At the PBE level, KBiHf2O6 [P4/mmm] shows an electron band mass of 0.46 mₑ. At the PBEsol level, GeSi2 [I-4m2] (+2% uniaxial strain along [001], other dimensions held) shows an electron band mass of 0.27 mₑ. At the rev-vdW-DF2 level, ruthenium tetroxide [C2/c] (at 2 GPa) shows an electron band mass of 2.58 mₑ. At the PBE level, Al6As5Sb [P3m1] (+1% biaxial strain in the (0001) plane, other dimensions held) shows an electron band mass of 0.09 mₑ. According to PBEsol+D3, ordered Cd0.5Zn0.5S0.5Se0.5 [P3m1] (+0.75% biaxial strain in the (0001) plane) has an electron band mass of 0.10 mₑ. According to GFN1-xTB (tight binding), molybdenum sulfide selenide [C2/m] (+2% biaxial strain in the (100) plane, other dimensions held) (remark: doubtful: it relaxed to a cell whose proportions differ from the given one's by over 8%) has an electron band mass of 0.84 mₑ. At the rev-vdW-DF2 level, ordered W0.5Mo0.5S0.5Se1.5 [P3m1] (+3% shear strain between [1-100] and [11-20]) (remark: doubtful) shows an electron band mass of 0.55 mₑ. According to PBEsol, ordered LiIn0.5Ga0.5O2 [P2/m] has an electron band mass of 0.35 mₑ. According to PBE, GeSi2O6 [C222] (+1.5% uniaxial strain along [010], other dimensions held) has an electron band mass of 0.54 mₑ. According to PBEsol, defect chalcopyrite cadmium gallium selenide has an electron band mass of 0.13 mₑ. In the lab, it shows an electron mass of 0.14 m_e (single crystal, 13 K, analysis of measured exciton spectra). At the GLLB-SC level, β-sodium disulfide [P6_3/mmc] (+3% biaxial strain in the (0001) plane, other dimensions held) shows an electron band mass of 0.65 mₑ. At the PBEsol level, Al4N3F3 [C2] (+2% biaxial strain in the (001) plane, other dimensions held) shows an electron band mass of 0.32 mₑ. According to LDA, Cd2SSe [I212121] (+2% biaxial strain in the (001) plane) has an electron band mass of 0.05 mₑ. At the PBE level, Ga2Al3Sb5 [Cm] (-4.5% biaxial strain in the (001) plane) shows an electron band mass of 0.14 mₑ. At the PBE level, ordered Sc0.8In0.2N [R-3m] shows an electron band mass of 0.37 mₑ. At the PBE level, bismuth niobate [P-4m2] (remark: doubtful) shows an electron band mass of 0.70 mₑ. At the r²SCAN+D3(BJ) level, LaYAl2O6 [I-42m] (+3% biaxial strain in the (100) plane) shows an electron band mass of 0.65 mₑ. According to PBE, ordered MoSe0.5Te1.5 [P3m1] has an electron band mass of 0.48 mₑ. According to r²SCAN+rVV10, ordered In0.5Ga0.5Se [P6_3mc] has an electron band mass of 0.12 mₑ. According to r2SCAN, HfGeO4 [I41/a] (+2.25% shear strain between [100] and [001]) (remark: doubtful: the result may have an error that comes from the set-up or the analysis) has an electron band mass of 0.78 mₑ. At the PBEsol level, Ca2SrP2O8 [R-3m] (+1.2% uniaxial strain along [0001]) shows an electron band mass of 1.38 mₑ. At the PBEsol level, GaBO2Te [Cc] shows an electron band mass of 0.23 mₑ. At the PBEsol level, Ga6PAs5 [P3m1] (on the lattice of Al6PAs5) shows an electron band mass of 0.03 mₑ. According to PBE, BaSrTi2O6 [I4mm] (+1% uniaxial strain along [100]) has an electron band mass of 0.57 mₑ.